According to r²SCAN, Ta3Mo5 [Im-3m] has a volume of 16.4 Å³ per atom.
According to r²SCAN, Pd7Cu2Zn2 [C2/m] has a volume of 14.2 Å³ per atom.
According to r2SCAN+rVV10, CaSn4Se5 [Immm] has a volume of 26.9 Å³ per atom.
According to r²SCAN, Cu2TiSn [P4/mmm] has a volume of 15.4 Å³ per atom.
At the r2SCAN+U level, Pb2CoTeO6 [P-1] shows a volume of 12.9 Å³ per atom. In experiments on Pb2CoTeO6 (Fm-3m), the volume is 12.82 Å³/atom (diffraction).
According to r2SCAN+U, CsBaCrO4 [P21/m] has a volume of 21.2 Å³ per atom.
According to r2SCAN+rVV10, C7H3F3O2 [P21/c] has a volume of 10.0 Å³ per atom.
At the r²SCAN level, CsCaScF6 [Imma] shows a volume of 19.1 Å³ per atom.
According to r²SCAN, CoNiSb4 [P2/m] has a volume of 20.7 Å³ per atom.
According to r2SCAN+rVV10, PtIn10S10 [Pbam] has a volume of 24.0 Å³ per atom.
At the r2SCAN+rVV10 level, La6SnSe3S2 [C2/m] shows a volume of 28.5 Å³ per atom.
At the r²SCAN level, CaZn6Ga2 [P4/mmm] shows a volume of 16.7 Å³ per atom.
At the r²SCAN level, WCr7 [R-3m] shows a volume of 13.3 Å³ per atom.
According to r²SCAN, Mg3Ir4Ga4 [Immm] has a volume of 16.0 Å³ per atom.
At the r²SCAN level, SrLaNi2Sb2 [P-3m1] shows a volume of 24.6 Å³ per atom.
According to r²SCAN, Ba2Cu4InGe3 [P-4m2] has a volume of 20.8 Å³ per atom.
At the r²SCAN level, K2RuCl2F4 [C2/m] shows a volume of 21.8 Å³ per atom.
At the r²SCAN level, Pt3Sn2 [Cmcm] shows a volume of 18.9 Å³ per atom.
According to r2SCAN+rVV10, Rb2PaUSe6 [Fm-3m] has a volume of 32.4 Å³ per atom.
According to r²SCAN, CaRh3Ge2 [P6/mmm] has a volume of 17.0 Å³ per atom.
According to r²SCAN, CaYZnIn [P4mm] has a volume of 25.4 Å³ per atom.
At the r2SCAN+rVV10 level, AuIBr3 [P1] shows a volume of 32.6 Å³ per atom.
According to r2SCAN+rVV10, La2AgInSe5 [Cmc21] has a volume of 25.2 Å³ per atom.
At the r²SCAN level, ZrTi2Fe4As4 [Pm] shows a volume of 15.8 Å³ per atom.
According to r²SCAN, K3Tl2CaO6 [C2/m] has a volume of 15.8 Å³ per atom.
At the r²SCAN level, TaWIr2 [Pmma] shows a volume of 15.4 Å³ per atom.
According to r²SCAN, ordered Ba0.4Sr0.4Ca0.2TiO3 [Pm] has a volume of 12.3 Å³ per atom.
At the r²SCAN level, CoPd2 [Immm] shows a volume of 13.9 Å³ per atom.
According to r2SCAN+rVV10, Cs6Au3ICl2 [C2/m] has a volume of 46.0 Å³ per atom.
According to r²SCAN, Cs2MgH4 [Pnma] has a volume of 23.3 Å³ per atom. In experiments on it, the volume is 23.59 Å³/atom (diffraction).
At the r²SCAN level, TaBe3 [R-3m] shows a volume of 10.4 Å³ per atom.
According to r²SCAN, YTiIr2Ga [I-4m2] has a volume of 18.4 Å³ per atom.